{"formula": "2H-molybdenum(IV) telluride", "sg": "P63/mmc, hexagonal", "case": "ultrathin sheet, 3L", "xc": "DFT-LDA", "theoretical band gap [eV]": 0.8, "measured": "MoTe2 (2H, P63/mmc): optical gap = 0.96 eV (few layers, film, 3 layers, 8 K, FTIR transmittance)"}